{"formula": "rock-salt calcium selenide", "case": "uniaxial strain ε = +1% along [001]", "xc": "HSE06", "computed direct band gap [eV]": 4.000, "measured": "unstrained CaSe (NaCl structure, Fm-3m): smallest direct gap 4.9 eV (2 K, at X)"}
{"formula": "B2 RuAl", "sg": "Pm-3m", "xc": "PBE", "computed VBM–CBM gap [eV]": 0.0, "measured": "band gap 0 eV (metallic, no gap)"}
{"formula": "antifluorite lithium telluride", "xc": "PBEsol", "compression modulus [GPa]": 27}
{"formula": "MgSiO3", "sg": "R-3c", "xc": "PBEsol", "electron effective mass [m_0]": 0.36}
{"formula": "MoTaCN", "sg": "P3m1", "xc": "PBEsol", "computed VBM–CBM gap [eV]": 0.0}
{"formula": "rock-salt lead(II) telluride", "case": "ε_biax = +1.5% in the (001) plane", "xc": "GW (G₀W₀@PBE)", "computed direct band gap [eV]": 1.099, "measured": "unstrained PbTe (rocksalt, Fm-3m): smallest direct gap 0.32 eV (300 K, direct)"}
{"formula": "2H-silicon carbide", "case": "ε_biax = +3% in the (0001) plane", "xc": "PBEsol", "average volume per atom [Å3/atom]": 11, "measured": "unstrained SiC (P63mc): volume 10.34 Å³/atom (diffraction)"}
{"formula": "NaCl-type strontium selenide", "xc": "LDA", "elastic tensor component C44 [GPa]": 22.13, "Poisson's ratio (Hill)": 0.240, "polycrystalline longitudinal elastic wave velocity v_l [km s⁻¹]": 4.375, "isotropic aggregate V_S [km s⁻¹]": 2.558, "elastic-constant Debye temperature T_D [K]": 275.9}